DFT results

compound	space group	case	theory	remark	volume per atom [A^3/atom]	experiment
ZrPtSi	Pnma	-	DFT-PBEsol	-	16.1	volume 16.17 Å³/atom (295 K, diffraction)
Al3Co2Pt	P4/mmm, #123	-	DFT (LDA)	-	12.0	-
Cs3H3MoO3	R3, #146	-1% uniaxial strain along [1-100]	DFT (r2SCAN)	-	20.4	-
HfTa	Pm-3m, #221	-	HSEsol	-	19.5	-
CH6BF4N3	R3m, #160	at 2 GPa	PET-OMat-S+D3(BJ) (machine-learned potential)	-	8.3	CH6BF4N3 (R3m) at ambient pressure: volume 9.73 Å³/atom (diffraction)
γ-bismuth stannate	-	-	DFT (r2SCAN)	-	13.7	-
Ge3Si4Sn	Amm2, #38	at 1 GPa	DFT-PBEsol	-	22.3	-
Co5In2Ni	R3m, #160	-2% biaxial strain in the (10-10) plane	DFT (r2SCAN)	-	13.7	-
Au2BiCu2Sn	Cmcm, #63	-	PET-OMat-S (machine-learned potential)	-	19.7	-
Au6GaZn	Fmmm, #69	-	PET-OMat-S (machine-learned potential)	doubtful: it relaxed to a cell whose proportions differ from the given one's by over 8%	17.3	-
GeMn3	P63/mmc, #194	-	SevenNet-0 (machine-learned potential)	-	12.1	-
manganese tetraboride	Immm, #71	-	DFT-PBEsol	-	7.2	MnB4 (C2/m): volume 7.33 Å³/atom (diffraction)
Ca2O6RuZn	I4/m, #87	-	DFT (r2SCAN)	-	11.4	-
Ca2ZrS2Se2	I4/mmm	at 3 GPa	DFT (r2SCAN)	-	24.8	-
AuRuTi4	P4/mmm, #123	+1.2% uniaxial strain along [001]	MS-PBEl	-	16.2	-
C4H6N6S3	C2/c	-	HSE06+D3	-	12.2	-